Calculated properties

RuSeTe (001) (space group P2₁3, cubic), 6.2 Å thick layer | LAK | electron affinity: 4.0 eV
MnFe₂Ni₂ (0001) (space group R3̄m, rhombohedral), 8.0 Å thick layer | DFT-PBEsol | surface energy per unit area: 2.9 J m⁻²
barium molybdate (BaMoO₄) (space group C2/c, monoclinic), substitutional Si on the Mo site (SiMo), 1 out of 4 | hybrid DFT (HSE06) (remark: doubtful: it includes the strain energy of another functional's geometry) | ΔE_sub: 2.8 eV
chromium dioxide (CrO₂) (space group Pnma, orthorhombic), substitutional S on the O site (SO) (site 2 of 2), 12.5% S substitution | rMGGAC (remark: doubtful: the k-mesh, or the interpolation on it, may be too coarse) | net spin magnetic moment per cell: 8.503 μB
Li2HfCl6, Se substituting for Cl in a sheet, 1 in 24 | DFT-PBEsol | ΔE_sub: 3.2 eV
Zr₂TiMoC₄ (space group P1̄, triclinic), substitutional P on the C site (PC) (next to 2 Mo, 1 Ti and 3 Zr), 1 out of 16 | hybrid DFT (HSE06) | ΔE_sub: 0.1 eV
Ta2SnO6 (space group C2/c) | RS-DDH | calculated widest gap in the density of states around EF: 3.296 eV | calculated E_LUMO − E_HOMO: 3.296 eV
Ca₅ZnIn₄ (110) (space group P4/mmm, tetragonal), 10.7 Å thick layer | DFT-PBEsol (remark: doubtful: the cells may differ in a second way, such as a distortion that only some of them made, so their differences needn't come from the stated change) | electronic DOS in a window of about ±0.2 eV centered on the Fermi energy: 0.580 states/eV per atom
Ti3Ir2NiInAl2 (space group Amm2) | hybrid DFT (HSE06) | calculated bandgap: 0.0 eV
disilicon carbide (Si₂C) (space group I4̄m2, tetragonal), substitutional As on the Si site (AsSi) (next to 4 C), 1 out of 20 | PET-OMat-S (machine-learned potential) | ΔE_sub: 2.8 eV
Ti₃Sn (space group Pm3̄m, cubic), substitutional Pb on the Ti site (PbTi), 1 out of 24 | hybrid DFT (HSE06) | ΔE_sub: 0.7 eV
HfCuGeSi (101) (space group P4/nmm, tetragonal), 10.3 Å thick layer | DFT-PBEsol | surface energy per unit area: 1.9 J m⁻²
Mg₂La₃Pt₂AuIn (010) (space group Amm2, orthorhombic), 6.6 Å thick layer | hybrid DFT (HSE06) | electron work function: 2.8 eV
Mg₅CuO₆ (space group C2/m, monoclinic), substitutional Au on the Cu site (AuCu), 1 out of 4 | DFT-PBEsol | maximum local spin moment: 0.529 μB
Mo₁₀CuRhAl₄ (space group I4̄2m, tetragonal) | DFT (r2SCAN) | cell volume per atom: 15 Å³/atom
Ca₂PdAu (110) (space group Fm3̄m, cubic), 10.0 Å thick layer | DFT (r2SCAN) | electronic DOS in a window of about ±0.2 eV centered on the Fermi energy: 0.413 states/eV per atom
SrSnGeO5 (space group C2/c), Sb substituting for Sn, 1 in 4 | r2SCAN-L (remark: doubtful: it includes the strain energy of another functional's geometry) | ΔE_sub: 2.0 eV
V5Se4 (space group I4/m), Cd substituting for V (7-fold site), 1 in 15 | DFT-PBEsol | a-axis length: 9.217 Å | cell length c: 3.366 Å | average distance from the dopant site to its 7 nearest neighbors: 2.669 Å | ΔV/V (per-atom volumes): 3.620 %
ZrW₂MoSe₇S (space group Pm, monoclinic) | r2SCAN+D3(BJ) | mean separation ⟨d⟩ between sulfur and its 3 closest neighbors: 2.428 Å | mean separation ⟨d⟩ between selenium and its 3 closest neighbors: 2.576 Å
aluminium selenide (Al₂Se₃), (110) slab, ca. 7 Å thick, outermost selenium exchanged for tellurium | hybrid DFT (HSE06) | valence band maximum below the vacuum level: 6.2 eV
ScAu8Ag2 (space group C2/m), (100) surface, 14.3 Å film | hybrid DFT (HSE06) | electron work function: 4.2 eV
kesterite Cu2ZnSnSe4 (space group I-4), Re substituting for Sn, 1 in 5 | hybrid DFT (HSE06) | calculated widest gap in the density of states around EF: 0.656 eV | calculated E_LUMO − E_HOMO: 0.656 eV | net spin magnetic moment per cell: 1 μB | maximum local spin moment: 0.641 μB; vs measured: undoped Cu2ZnSnSe4 (I-4): band gap = 1.0 eV
ordered AlP₀.₅Sb₀.₅ (space group Cm, monoclinic), substitutional Se on the P site (SeP) (site 1 of 3), 16.7% Se substitution | DFT (r2SCAN) | a-axis length: 13.60 Å | lattice constant b: 4.204 Å | cell length c: 11.52 Å | average distance from the dopant site to its 4 nearest neighbors: 2.595 Å | ΔV/V (per-atom volumes): 1.213 %
Ag₂MnCl₅ (space group P1, triclinic) | DFT (r2SCAN) | maximum local spin moment: 3.756 μB